1. ferroelectric LiNbO3 in R3c, (11-20)-oriented surface, 10.4 Å film: GGA-PBE electron affinity (EA) 3.5 eV [experiment: LiNbO3 (R3c): electron affinity 1.5 eV]
2. Ta2BP, (11-20)-oriented slab, about 8 Å thick (on the ordered crystal's own axes), with Ga for the outermost B: WC density of states N(E) averaged over approximately E_F ± 0.2 eV 0.627 states/eV per atom
3. CdTeMoO6 in P-42_1m, isolated sheet, 1 layer: r2SCAN meta-GGA (remark: doubtful) directionally averaged hole effective mass (harmonic mean) 5.702 m_0
4. SnIrO4 in I4_1md, (110)-oriented surface, 6.9 Å film: GGA-PBE (remark: doubtful: it includes the strain energy of another functional's geometry) γ_surf 1.3 J/m²
5. TiZrCN in R3m, Sn-for-Zr substitution (SnZr), 1 in 7: r2SCAN meta-GGA cell parameter a 3.169 angstrom, c 15.54 angstrom, avg. dopant–NN distance (6 neighbors) 2.275 angstrom, change in cell volume per atom 0.223 %
6. Au, (111)-oriented surface, 21.2 Å film: revPBE+D3(BJ) (remark: doubtful: it includes the strain energy of another functional's geometry) γ_surf 1.8 J/m² [experiment: Au (Fm-3m): mean surface energy 1.4 J/m² (solid-vapor)]
7. zinc-blende GaN in F-43m: PET-OMat-S (machine-learned potential) average volume per atom 12 Å³/atom [experiment: GaN (P63mc): volume 11.52 Å³/atom (diffraction)]
8. AlGe2TaO8 in I-4m2: DFT-LDA (remark: doubtful) directionally averaged hole effective mass (harmonic mean) 2.075 m_0